{"compound": "inverse spinel NiFe2O4", "space_group": "Imma, No. 74", "method": "r²SCAN", "formation energy from the elements [eV/atom]": -1.57, "lab value": "NiFe2O4 (Fd-3m): formation enthalpy -1084 kJ/mol (298 K)"}
{"compound": "AuI", "space_group": "P42/ncm", "method": "vdW-DF2", "remark": "it relaxed far from the starting structure", "formation energy from the elements [eV/atom]": -0.16, "lab value": "formation enthalpy 0 eV/atom (powder, 298.15 K, evaluated thermochemical table)"}
{"compound": "tetragonal CeRhIn5", "space_group": "P4/mmm, No. 123", "method": "optB88-vdW", "formation energy from the elements [eV/atom]": -0.43}
{"compound": "hexagonal CeNi2Al3", "space_group": "P6/mmm, No. 191", "method": "revPBE", "formation energy from the elements [eV/atom]": -0.60}
{"compound": "filled skutterudite CeFe4P12", "space_group": "Im-3, No. 204", "method": "optB88-vdW", "formation energy from the elements [eV/atom]": -0.66}
{"compound": "orthorhombic CaCl2", "space_group": "Pnnm, No. 58", "method": "GGA-PBEsol", "formation energy from the elements [eV/atom]": -2.46, "lab value": "formation enthalpy -795.8 kJ/mol (hydrophilite, 298.15 K)"}
{"compound": "TmPt3", "space_group": "Pm-3m", "method": "revTPSS", "formation energy from the elements [eV/atom]": -1.05, "lab value": "formation enthalpy -0.9442 eV/atom (powder, direct synthesis calorimetry)"}
{"compound": "cubic PrB6", "space_group": "Pm-3m, No. 221", "method": "LDA", "formation energy from the elements [eV/atom]": -0.48}
{"compound": "Na2In2GeS6", "space_group": "Cc", "method": "revTPSS", "formation energy from the elements [eV/atom]": -0.79}
{"compound": "gurimite (Ba3V2O8)", "method": "r2SCAN+rVV10", "formation energy from the elements [eV/atom]": -3.20}
{"compound": "monoclinic Ba(IO3)2·H2O", "space_group": "C2/c, No. 15", "method": "optB88-vdW", "formation energy from the elements [eV/atom]": -1.18, "lab value": "formation enthalpy -316 kcal/mol for Ba(IO3)2(H2O) (298 K)"}
{"compound": "scheelite-type NaIO4", "method": "GGA-PBEsol", "formation energy from the elements [eV/atom]": -0.67, "lab value": "formation enthalpy -429.3 kJ/mol (298.15 K)"}
{"compound": "monoclinic KOH", "space_group": "P21/c, No. 14", "system": "using the r²SCAN-relaxed structure", "method": "RPA", "formation energy from the elements [eV/atom]": -1.45, "lab value": "KOH (P21/m): formation enthalpy -424.7 kJ/mol, or -1.467 eV/atom (298 K)"}
{"compound": "half-Heusler TiCoSn", "method": "PET-OMATPES (a learned potential that was trained on r2SCAN), at its own relaxed structure and not DFT's", "formation energy from the elements [eV/atom]": -0.29}
{"compound": "inverse spinel Fe2TiO4", "space_group": "Imma, No. 74", "method": "LAK", "formation energy from the elements [eV/atom]": -2.24, "lab value": "Fe2TiO4 (ulvospinel, Fd-3m): formation enthalpy -1488.5 kJ/mol (298 K)"}
{"compound": "monoclinic InSb2S4Cl", "space_group": "C2/m, No. 12", "method": "vdW-DF2", "formation energy from the elements [eV/atom]": -0.55}